First-principles data

With r2SCAN, we obtain for face-centered cubic niobium a cell volume per atom of 18.9 Å³/atom. Experimentally, Nb (Im-3m) has a volume of 17.98 Å³/atom (diffraction).
With PBEsol, we obtain for Ta2WC3 (C2/m) (-2.4% uniaxial strain along [010]) a cell volume per atom of 10.6 Å³/atom.
Calculations on the rhenium molybdenum oxide Re2MoO9 (No. 123) with PBE yield a cell volume per atom of 13.6 Å³/atom.
Calculations on MgZnO2 (R-3m) with rigid-ion Morse (force field) yield a cell volume per atom of 9.3 Å³/atom.
With MACE-MPA-0 (machine-learned potential), we obtain for HfV3O8 (Immm) (at 3 GPa) a cell volume per atom of 10.8 Å³/atom.
Calculations on silica (SiO2) (No. 182) (P = 8 GPa) with PBEsol+D3(BJ) yield a cell volume per atom of 13.1 Å³/atom. In the lab, SiO2 (P3221) at ambient pressure shows a volume of 12.55 Å³/atom (diffraction).
Calculations on Pb6SnSe7 (R-3) with PBE yield a cell volume per atom of 29.7 Å³/atom.
Calculations on the indium gallium aluminum antimonide InGaAl2Sb4 (No. 1) (54% unlike-species pairs, Cm ordering) with PBE yield a cell volume per atom of 31.6 Å³/atom.
With PET-OMat-S (machine-learned potential), we obtain for the thallium silver titanium fluoride Tl2AgTiF6 (No. 225) (+1% equibiaxial strain in (001)) a cell volume per atom of 17.9 Å³/atom.
Calculations on the Ba-Cd compound BaCd (No. 221) with LDA yield a cell volume per atom of 33.8 Å³/atom.
With PBE+D3(BJ), we obtain for Mo2SSe2Te (No. 156) (-1.6% equibiaxial strain in (0001)) a cell volume per atom of 19.6 Å³/atom.
With SCAN, we obtain for rock-salt titanium carbide a cell volume per atom of 10.1 Å³/atom. Experiment gives TiC (Fm-3m) a volume of 10.13 Å³/atom (diffraction).
With PET-OMat-S (machine-learned potential), we obtain for lithium bismuthate (LiBiO3) (No. 161) (P = 12 GPa) a cell volume per atom of 10.9 Å³/atom.
With PBE, we obtain for Hf3Zr2TiN6 (Cm) (+1% uniaxial strain along [100]) a cell volume per atom of 11.6 Å³/atom.
Calculations on the strontium zirconium indium nitride Sr3Zr3In2N2 (No. 115) with PBEsol yield a cell volume per atom of 21.9 Å³/atom.
With rigid-ion Morse (force field), we obtain for cubic perovskite BTO (uniaxial [001] strain of +3%) a cell volume per atom of 12.9 Å³/atom. In the lab, unstrained BaTiO3 (Pm-3m) shows a volume of 12.89 Å³/atom (diffraction).